{"formula": "CsV3O8", "sg": "P21/m", "xc": "PBE+U", "largest spin moment on one atom [μB]": 0.000}
{"formula": "B1 Cu1 S2", "sg": "I-42d, no. 122", "case": "+2.4% biaxial strain parallel to (001), zero out-of-plane strain", "xc": "GLLB-SC", "electron effective mass [m_e]": 0.43}
{"formula": "Mg2STe", "sg": "P3m1", "case": "-2% biaxial strain in the (0001) plane", "xc": "HSEsol", "calculated band gap [eV]": 2.18}
{"formula": "intermetallic MnGa4", "sg": "Im-3m, no. 229", "case": "uniaxially strained by -3% along [111]", "xc": "DFT (PBE)", "magnetic moment [μB/atom]": 0.00}
{"formula": "8H-zinc sulfide", "xc": "r2SCAN meta-GGA", "volume [Å³/atom]": 19.5, "lab value": "volume = 19.71 Å³/atom (8-layer polytype, diffraction)"}
{"formula": "Cd1 Ge1 H2 O4", "sg": "Pm, no. 6", "case": "+0.5% isotropic strain within the (001) plane", "xc": "HSE06@PBE", "calculated smallest direct gap [eV]": 3.127}
{"formula": "Al3 As4 B5 N4", "sg": "Cm, no. 8", "xc": "DFT (PBE)", "remark": "doubtful: the average over energy may be far from the value at the Fermi level itself, and can even change the other way", "density of states within about 0.4 eV of the Fermi level [states/eV per atom]": 0.133}
{"formula": "SrSi2", "sg": "P-3m1", "xc": "WC", "density of states within about 0.2 eV of the Fermi level [states/eV per atom]": 0.223, "mean Fermi velocity [10⁵ m/s]": 6.282, "shear modulus (Hill average) [GPa]": 34.71, "Young's modulus (Hill average) [GPa]": 86.72, "elastic constant C11 [GPa]": 128.2, "elastic constant C12 [GPa]": 48.14}
{"formula": "C1 N1 Nb1 Ta1", "sg": "P3m1, no. 156", "case": "-3.6% biaxial strain parallel to (10-10), zero out-of-plane strain", "xc": "DFT (PBEsol)", "density of states within about 0.2 eV of the Fermi level [states/eV per atom]": 0.578, "mean Fermi velocity [10⁵ m/s]": 4.099, "energy relative to the unstrained cell [meV/atom]": 62.38, "mean in-plane stress, positive in tension [GPa]": -22.19}
{"formula": "platinum mercury oxide PtHgO2", "sg": "P21/c, no. 14", "case": "uniaxially strained by +2% along [010]", "xc": "SevenNet-0 (machine-learned potential)", "remark": "doubtful: it relaxed to a cell whose proportions differ from the given one's by over 8%", "energy relative to the unstrained cell [meV/atom]": 0.552, "uniaxial stress, positive in tension [GPa]": 0.585}
{"formula": "Cl3 Cs2 I3 Pb2", "sg": "P-4m2, no. 115", "xc": "r2SCAN+rVV10", "lowest optical phonon at the zone centre (negative if imaginary) [cm⁻¹]": -61.30}
{"formula": "intermetallic Ti3Cu", "sg": "Pm-3n, no. 223", "xc": "WC", "shear modulus (Hill average) [GPa]": 58.03, "Young's modulus (Hill average) [GPa]": 152.0, "elastic constant C11 [GPa]": 235.9, "elastic constant C12 [GPa]": 81.74, "elastic constant C44 [GPa]": 47.93, "Poisson's ratio (Hill average)": 0.310}